{"formula": "tetragonal AlCrSi", "sg": "#129", "xc": "r²SCAN", "largest atomic magnetic moment [μ_B]": 1.16, "spontaneous magnetization [T]": 0.00, "absolute DOS spin polarization at E_F [%]": 0.0, "energy of the lowest non-ferromagnetic order relative to the ferromagnetic state [meV per magnetic atom]": -4}
{"formula": "trigonal AlTlLiF6", "sg": "#163", "xc": "r²SCAN", "largest atomic magnetic moment [μ_B]": 0.25, "spontaneous magnetization [T]": 0.00, "energy of the lowest non-ferromagnetic order relative to the ferromagnetic state [meV per magnetic atom]": -23}
{"formula": "orthorhombic Co2MnB", "sg": "#62", "xc": "r²SCAN", "largest atomic magnetic moment [μ_B]": 3.04, "spontaneous magnetization [T]": 1.76, "absolute DOS spin polarization at E_F [%]": 42, "energy of the lowest non-ferromagnetic order relative to the ferromagnetic state [meV per magnetic atom]": 115}
{"formula": "fresnoite-type V3K2O8", "measured": "ordered moment 0.72 μB (single crystal, for V, 1.6 K, single-crystal neutron diffraction)", "xc": "r²SCAN+rVV10", "remark": "the magnetic order is undecided", "largest atomic magnetic moment [μ_B]": 0.61, "spontaneous magnetization [T]": 0.06, "energy of the lowest non-ferromagnetic order relative to the ferromagnetic state [meV per magnetic atom]": 0.0}